With DFT-r2SCAN, we obtain for Li2Ti2CoRhSn2 (space group P-4m2, No. 115) a formation energy from the elements of -0.55 eV atom⁻¹.

Calculations on TiAu5Zn4 (space group Pmmm, No. 47) with DFT-r2SCAN yield a formation energy from the elements of -0.28 eV atom⁻¹.

With r2SCAN+rVV10, we obtain for C14H4N4O2S2 (space group P2_1/c, No. 14) a formation energy from the elements of 0.02 eV atom⁻¹.

With DFT-r2SCAN, we obtain for TaPt (space group P4/mmm) a formation energy from the elements of -0.69 eV atom⁻¹.

With DFT-r2SCAN, we obtain for Ba6MgPd (space group Amm2, No. 38) a formation energy from the elements of -0.14 eV atom⁻¹.

With DFT-r2SCAN, we obtain for Y2Ir4AlSi3 (space group P-4m2, No. 115) a formation energy from the elements of -1.13 eV atom⁻¹.

Calculations on Mg2PuIrO8 (space group Cmmm, No. 65) with DFT-r2SCAN yield a formation energy from the elements of -2.11 eV atom⁻¹.

Calculations on Cs2NbIBr5 (space group I4mm) with r2SCAN+rVV10 yield a formation energy from the elements of -1.52 eV atom⁻¹.

Calculations on Li4CeP2 (space group R-3m, No. 166) with DFT-r2SCAN yield a formation energy from the elements of -0.95 eV atom⁻¹.

Calculations on SrPt2CuGa (space group I-4m2, No. 119) with DFT-r2SCAN yield a formation energy from the elements of -0.68 eV atom⁻¹.

Calculations on MoP2O7 (space group P2_1/c, No. 14) with r2SCAN+U yield a formation energy from the elements of -2.34 eV atom⁻¹.

Calculations on HfZrFe2 (space group P4/mmm) with DFT-r2SCAN yield a formation energy from the elements of -0.07 eV atom⁻¹.

With DFT-r2SCAN, we obtain for Zr6MnBi2 (space group P-62m, No. 189) a formation energy from the elements of -0.34 eV atom⁻¹.

Calculations on BaAgAuBi2 (space group P21/m) with r2SCAN+rVV10 yield a formation energy from the elements of -0.50 eV atom⁻¹.

In experiments on CaSn3 (Pm-3m), the formation enthalpy is -180 kJ/mol (give or take 0.044, at 298 K). With DFT-r2SCAN, we obtain for CaSn3 (space group Pm-3m, No. 221) a formation energy from the elements of -0.36 eV atom⁻¹.

With DFT-r2SCAN, we obtain for Hf2Co2Ir2ZnAl (space group P-4m2, No. 115) a formation energy from the elements of -0.71 eV atom⁻¹.

Calculations on C6H2F4 (space group C2/c, No. 15) with r2SCAN+rVV10 yield a formation energy from the elements of -0.65 eV atom⁻¹.

Calculations on Pu(SeO3)2 (space group P2_1/c, No. 14) with DFT-r2SCAN yield a formation energy from the elements of -1.73 eV atom⁻¹.

Calculations on K2AgVCl6 (space group I4/m, No. 87) with r2SCAN+U+rVV10 yield a formation energy from the elements of -1.65 eV atom⁻¹.

With DFT-r2SCAN, we obtain for K4PaTa3O12 (space group Im-3m, No. 229) a formation energy from the elements of -3.00 eV atom⁻¹.

With DFT-r2SCAN, we obtain for Mg2HfZrRh4 (space group P4/mmm, No. 123) a formation energy from the elements of -0.88 eV atom⁻¹.

With DFT-r2SCAN, we obtain for Na2LaYS4 (space group P2/m) a formation energy from the elements of -2.13 eV atom⁻¹.

With DFT-r2SCAN, we obtain for La3Cu4Ga4 (space group Immm, No. 71) a formation energy from the elements of -0.48 eV atom⁻¹.

With DFT-r2SCAN, we obtain for Cu3Ga (space group I4/mmm) a formation energy from the elements of -0.10 eV atom⁻¹.

With DFT-r2SCAN, we obtain for Cu2Au5Ga (space group I4/mmm, No. 139) a formation energy from the elements of -0.04 eV atom⁻¹.

With r2SCAN+U, we obtain for MgVO3 (space group Pnma) a formation energy from the elements of -2.67 eV atom⁻¹.

Calculations on Cs5Rb2OCl (space group Cmc2_1, No. 36) with r2SCAN+rVV10 yield a formation energy from the elements of -0.87 eV atom⁻¹.

With r2SCAN+U, we obtain for CrSnSbO6 (space group P-31c, No. 163) a formation energy from the elements of -1.94 eV atom⁻¹.

Calculations on Rb3YF6 (space group Fm-3m, No. 225) with DFT-r2SCAN yield a formation energy from the elements of -3.50 eV atom⁻¹.

With DFT-r2SCAN, we obtain for Ra5AmO6 (space group C2/m, No. 12) a formation energy from the elements of -2.54 eV atom⁻¹.

Calculations on C13H10Cl2N2O (space group C2/c, No. 15) with r2SCAN+rVV10 yield a formation energy from the elements of -0.14 eV atom⁻¹.

With r2SCAN+rVV10, we obtain for C10H8Cl4N2Zn (space group P-1, No. 2) a formation energy from the elements of -0.22 eV atom⁻¹.